DFT results

Calculations on tetragonal In₄Ga₂Sb₃As₃ in P4̄m2 with BLYP yield a volume per atom of 33.3 Å³ per atom.

Calculations on orthorhombic GeH₂ClI in Pna2₁ (under an applied pressure of 8 GPa) with r2SCAN+D3(BJ) yield a volume per atom of 16.8 Å³ per atom.

Calculations on tetragonal Ru₂Al₃ in I4/mmm (under an applied pressure of 2.5 GPa) with PBEsol yield a volume per atom of 13.3 Å³ per atom.

Calculations on rhombohedral COSe in R3m (under an applied pressure of 4 GPa) with LDA yield a volume per atom of 16.2 Å³ per atom.

Calculations on tetragonal K₂BaPtO₄ in I4̄m2 (+2% (001) biaxial strain) with BEEF-vdW yield a volume per atom of 18.9 Å³ per atom.

Calculations on hexagonal MoCoGaC in P6₃mc with PET-OMat-S (machine-learned potential) yield a volume per atom of 12.1 Å³ per atom.

Calculations on SrCaNb2O6 in P4/mmm with r2SCAN yield a volume per atom of 13.0 Å³ per atom.

Calculations on orthorhombic CoIn₂ in Fddd (under an applied pressure of 7.5 GPa) with PET-OMAD-S (machine-learned potential) yield a volume per atom of 16.5 Å³ per atom. In experiments on CoIn2 (Fddd) at ambient pressure, the volume is 18.46 Å³/atom (diffraction).

With r2SCAN, we obtain for tetragonal La₄BiS₇ in P4̄m2 (under an applied pressure of 3 GPa) a volume per atom of 23.3 Å³ per atom.

With PET-OMAD-S (machine-learned potential), we obtain for γ-brass Cu₉In₄ (under an applied pressure of 7.5 GPa) a volume per atom of 13.5 Å³ per atom.

Calculations on tetragonal Ac₂HfN₂S₂ in I4/mmm (uniaxial [001] strain of -1.5%) with PBEsol yield a volume per atom of 19.3 Å³ per atom.

With EAM (force field), we obtain for rhombohedral Ta₃Mo₄ in R3m a volume per atom of 16.5 Å³ per atom.

With MACE-MPA-0 (machine-learned potential), we obtain for rhombohedral RhCu₆ in R3̄m a volume per atom of 12.4 Å³ per atom.

Calculations on C4Cl3CoO4Pb in R3 with r2SCAN+rVV10+SOC yield a volume per atom of 19.6 Å³ per atom.

Calculations on ScAl3N4 in P-43m with HSE06 yield a volume per atom of 11.3 Å³ per atom.

With MACE-MPA-0+D3(BJ) (machine-learned potential), we obtain for CO2 in Pbcn (at 2 GPa) a volume per atom of 13.9 Å³ per atom. When CO2 (Pa-3) at ambient pressure is measured, the volume is 14.82 Å³/atom (150 K, diffraction).

With PBEsol, we obtain for EuSrTi2O6 in I-42m (at 4 GPa) a volume per atom of 11.4 Å³ per atom.

With PBEsol, we obtain for hexagonal Ni₃AuIn₂ in P6/mmm a volume per atom of 16.3 Å³ per atom.

With PBEsol, we obtain for tetragonal Ti₄NiAl₅ in P4/mmm a volume per atom of 15.0 Å³ per atom.

With PBEsol, we obtain for tetragonal Ca₃HfTiO₇ in I4mm a volume per atom of 12.9 Å³ per atom.

With PET-MAD-S 1.6 (machine-learned potential), we obtain for orthorhombic Sc₃In₂N₅ in Immm (+1.5% (100) biaxial strain) a volume per atom of 12.1 Å³ per atom.

Calculations on B1-MoN in Fm-3m with r2SCAN yield a volume per atom of 10.1 Å³ per atom. Experiment gives MoN (P63mc) a volume of 10.01 Å³/atom (diffraction).

With r2SCAN, we obtain for tetragonal MnGaSn in I4/mmm (AFM stacking of FM (110) layers) a volume per atom of 19.2 Å³ per atom.

Calculations on Nb5Ag3 in C2/m with r2SCAN yield a volume per atom of 17.8 Å³ per atom.

Calculations on Ti2S3Se in P3m1 with rev-vdW-DF2 yield a volume per atom of 19.2 Å³ per atom.

With PET-OMat-S (machine-learned potential), we obtain for orthorhombic NbV₂Ge₆ in C222 a volume per atom of 15.5 Å³ per atom.

With r2SCAN, we obtain for orthorhombic CuNi₂AuIn₂ in Cmmm (uniaxial [001] strain of +1.5%) a volume per atom of 17.2 Å³ per atom.

With MACE-MPA-0 (machine-learned potential), we obtain for cubic NbRh₇ in Fm3̄m a volume per atom of 14.6 Å³ per atom.

Calculations on monoclinic In₂AlP₃ in C2/m (+2.25% (001) biaxial strain) with PET-OMAD-S (machine-learned potential) yield a volume per atom of 19.7 Å³ per atom.

With r2SCAN, we obtain for monoclinic Mg₂Ni₃O₈ in C2/m a volume per atom of 9.6 Å³ per atom.

With PBEsol, we obtain for PuOF in P4/nmm a volume per atom of 14.4 Å³ per atom.

Calculations on hexagonal WNb₂S₆ in P6̄m2 (under an applied pressure of 1 GPa) with rev-vdW-DF2 yield a volume per atom of 18.8 Å³ per atom.